NbW$_{2}$Mo (space group F$\bar{4}$3m), (110) facet, thickness t = 9.0 Å by PBEsol -> calculated E$_{g}$ 0.00 eV
BiGaTeO$_{6}$ (space group P312), (11$\bar{2}$0) facet, thickness t = 7.8 Å by r2SCAN -> calculated E$_{g}$ 2.46 eV [measured: bulk BiGaTeO6 (P312): band gap = 3.49 eV (298 K, UV-vis diffuse reflectance)]